| compound | symmetry | case | method | remark | result | lab value |
|---|---|---|---|---|---|---|
| Ag7ZrF15 | Cm | gap: HSE06, wavelength: 808, thickness: 500 | an independent-particle absorption spectrum (r2SCAN, shifted to HSE06's gap) | - | theoretical optical absorption edge minus bandgap 0.06 eV; refractive index at a wavelength of 808 nm 2.52; Δn at 808 nm 2.324 | - |
| Ba2Bi2O7 | Imma | - | r²SCAN | - | r2SCAN electronic dielectric constant 5.23 | - |
| tetragonal K2PdRhF6 (potassium palladium rhodium fluoride) | #87 | - | r²SCAN | - | formation energy -2.1 eV atom⁻¹ | - |
| orthorhombic CsAlCl4 (cesium aluminum chloride) | #62 | - | r²SCAN | - | V/N 33 A^3/atom | volume = 32.35 Å³/atom (diffraction) |
| Cs2PdCl2F4 | I4/mmm | - | r²SCAN | - | net magnetization 0.0 μ_B/atom | - |
| hexagonal Nb2WB6 (niobium tungsten boride) | #191 | - | r²SCAN | - | formation energy -0.5 eV atom⁻¹ | - |
| rhombohedral BaTa2V2O11 (barium tantalum vanadium oxide) | #166 | - | r²SCAN | - | mass density 5.13 g/cc; decomposition energy ΔE_d (compound minus competing phases) -21 meV/atom; cohesive energy 6.65 eV atom⁻¹ | - |
| tetragonal KInSnTe4 (potassium indium tin telluride) | #82 | - | r²SCAN | - | net magnetization 0.0 μ_B/atom | - |
| tetragonal ordered Mg0.75Zn0.25Pt | #123 | - | r2SCAN, from the Fermi surface | - | mean plasma frequency 6.64 eV | - |
| CsCr3S5 | C2/m | - | PBE | - | net magnetization 0.3 μ_B/atom | - |
| monoclinic MgAl2S4 (magnesium aluminum sulfide) | #7 | - | r2SCAN+rVV10 | - | net magnetization 0.0 μ_B/atom | - |
| monoclinic Ba3Cr2O8 (barium chromium oxide) | #5 | - | r²SCAN | - | mass density 5.24 g/cc; decomposition energy ΔE_d (compound minus competing phases) -37 meV/atom; cohesive energy 5.48 eV atom⁻¹ | Ba3Cr2O8 (hexagonal, R-3m): density = 5.25 g/cm³ (298 K) |
| orthorhombic SmAsTe | #62 | - | HSE06 | 4f levels left out | theoretical minimum direct energy gap 0.49 eV | - |
| tetragonal LiOH | #129 | - | optB86b-vdW | - | mass density 1.49 g/cc; decomposition energy ΔE_d (compound minus competing phases) -63 meV/atom | density = 1430 kg/m³ |
| orthorhombic NaCN | #44 | - | HSE06 | - | formation energy -0.2 eV atom⁻¹ | NaCN (Fm-3m): formation enthalpy = -87.5 kJ/mol, or -0.302 eV/atom (298 K) |
| MgAgAs-type ErAuSn | - | - | r2SCAN+rVV10 | 4f levels left out | theoretical E_g 0.1 eV | - |
| hexagonal La3TaBi2As3 (lanthanum tantalum bismuth arsenide) | #193 | - | r²SCAN | - | V/N 27 A^3/atom | - |
| hexagonal TlLuS2 (thallium lutetium sulfide) | #194 | - | HSE06 | - | theoretical E_g 1.7 eV | - |
| tetragonal LiAgTe (lithium silver telluride) | #129 | - | HSEsol | - | theoretical minimum direct energy gap 1.38 eV; mass density 6.28 g/cc | - |
| cubic KAg3TiS4 (potassium silver titanium sulfide) | #215 | - | DD-r2SCANH with spin-orbit coupling | - | DD-r²SCANH direct–fundamental gap difference E_g,dir − E_g 0.56 eV | - |
| Cu4O3 | I41/amd | - | r²SCAN | - | mass density 6.06 g/cc; decomposition energy ΔE_d (compound minus competing phases) 13 meV/atom; cohesive energy 4.09 eV atom⁻¹ | density = 6.04 g/cm³ (paramelaconite, tetragonal) |
| Y2CF2 | P-3m1 | - | HSE06 | - | theoretical minimum direct energy gap 2.15 eV | - |
| hexagonal Zr2B (zirconium boride) | #194 | - | r²SCAN | - | V/N 17 A^3/atom | - |
| Li2HgGeSe4 | Pc | - | DD-r2SCANH with spin-orbit coupling | - | theoretical E_g 2.7 eV | Li2HgGeSe4 (orthorhombic, Pmn21): band gap = 2.27 eV |
| monoclinic AgBaF6 (silver barium fluoride) | #12 | - | r²SCAN | - | average discharge voltage to a 1.5 V cutoff vs. Li metal 5.00 V; capacity for lithium uptake on discharge to 1.5 V 298 mAh/g; volume expansion on discharge to 1.5 V vs. Li metal 7 % | - |
| monoclinic Sn2P2S6 | #15 | - | r2SCAN+rVV10 | - | V/N 25 A^3/atom | Sn2P2S6 (P21/c): volume = 22.66 Å³/atom (diffraction) |
| tetragonal LiBeP (lithium beryllium phosphide) | #129 | - | HSE06 | - | theoretical minimum direct energy gap 2.24 eV | - |
| RbTlSe | P3m1 | - | r2SCAN+rVV10 | - | formation energy -0.8 eV atom⁻¹ | - |
| triclinic Rb4O15 (rubidium oxide) | #1 | - | r²SCAN | the magnetic order is undecided | maximum local moment m_max 0.28 μ_B; μ_0M 0.14 T; energetic preference for ferromagnetism over the lowest-lying alternative ordering 0.0 meV per magnetic atom | - |
| triclinic Rh2F13 (rhodium fluoride) | #2 | - | r²SCAN | - | V/N 14 A^3/atom | - |
| tetragonal Sr2ZnN2 (strontium zinc nitride) | #139 | - | the RPA on formation and cohesion (on PBEsol's orbitals) | - | atomisation energy per atom within the random phase approximation (RPA) 3.38 eV atom⁻¹; energy of formation from the elements within the RPA -0.64 eV atom⁻¹ | - |
| orthorhombic BeSiN2 | #26 | - | HSE06 | - | theoretical E_g 6.4 eV | - |